Ba2SrTi3O9 (space group Amm2, #38) (biaxially strained by +1.2% in the (001) plane) was studied in DFT (PBEsol), where its longest distance from Sr to its first shell of neighbours equals 2.855 Å and its strain normal to the (001) plane equals -0.626 %.

Within SevenNet-l3i5 (machine-learned potential), HfW2GeO8 (space group P4/mmm, #123) (remark: without LO-TO splitting) is found to have a highest zone-center phonon of 651 cm⁻¹.

Within DFT (PBEsol), LuSi2NbO8 (space group I-4m2, #119) (biaxially strained by +3% in the (001) plane) is found to have a lattice constant a of 6.790 Å, a lattice constant c of 5.835 Å, a density of 5.580 g/cm³, a mean distance to the nearest neighbour of 1.734 Å, a shortest distance from Lu to its first shell of neighbours of 2.234 Å and a longest distance from Lu to its first shell of neighbours of 2.304 Å.

In4GaAs2Sb3 (space group R3m, #160) (biaxially strained by +2% in the (001) plane) was studied in DFT (PBE), where its energy relative to the unstrained cell equals 6.248 meV/atom and its mean in-plane stress, positive in tension equals 1.503 GPa.

rutile NiF2 (space group P42/mnm) was studied in PET-OMat-S (machine-learned potential) (remark: not the ground state), where its volume equals 11.5 Å³ per atom. In experiments on it, the volume is 11.11 Å³/atom (diffraction).

ScAlN2 (space group P-6m2, #187) was studied in DFT-LDA, where its density equals 3.677 g/cm³, its mean distance to the nearest neighbour equals 2.012 Å, its lattice constant a equals 3.485 Å, its lattice constant c equals 4.291 Å and its mean distance from the Sc site to its 5 nearest neighbours equals 2.066 Å.

Within DFT (PBEsol), In4Cl3Br (space group P4/mmm) is found to have a formation energy of -0.74 eV per atom.

Within DFT-LDA, TiPtSi4 (space group R-3m, #166) is found to have a density of states within about 0.2 eV of the Fermi level of 0.356 states/eV per atom.

GaAl3O6 (space group R-3, #148) (R-3 ordered phase, 12% dissimilar pairs) was studied in DFT-LDA (remark: doubtful: it includes the strain energy of another functional's geometry), where its formation energy equals -3.05 eV per atom.

GaAl7N8 (space group Pmm2, #25) (+1.5% uniaxial strain parallel to [001]) was studied in DFT (PBEsol), where its electron effective mass equals 0.37 electron masses.

HfZrO4 (space group Pmmn) was studied in DFT (PBE), where its volume equals 11.4 Å³ per atom.

hexagonal sodium carbonate (biaxially strained by +1.5% in the (0001) plane) was studied in DFT (PBE), where its volume equals 12.9 Å³ per atom. Experimentally, unstrained Na2CO3 (C2/m) has a volume of 11.39 Å³/atom (110 K, diffraction).

Within DFT (PBEsol), L12 TiZn3 (space group Pm-3m) is found to have a density of states within about 0.2 eV of the Fermi level of 0.769 states/eV per atom, a mean Fermi velocity of 3.657 10⁵ m/s, a shear modulus (Hill average) of 49.36 GPa, a Young's modulus (Hill average) of 129.4 GPa, an elastic constant C11 of 142.5 GPa and an elastic constant C12 of 99.47 GPa.

CdZnTe2 (space group P-4m2, #115) was studied in PBE+D3(BJ), where its volume equals 31.7 Å³ per atom.

InBP2 (space group P3m1, #156) was studied in MACE-MPA-0 (machine-learned potential), where its bulk modulus equals 70 GPa.

Sb2Te3 (space group R-3m) (+2% biaxial strain in the (0001) plane, other dimensions held) was studied in PBE+D3(BJ), where its mean distance to the nearest neighbour equals 3.061 Å, its shortest distance from Sb to its first shell of neighbours equals 3.031 Å and its longest distance from Sb to its first shell of neighbours equals 3.180 Å.